UBi2 (P4/nmm): calculated and measured properties

Band gap. Experiment gives 0 eV (a metal, no gap). Calculations give 0.00 eV with r²SCAN+rVV10, 0.00 eV with HSE06 and 0.00 eV with r²SCAN.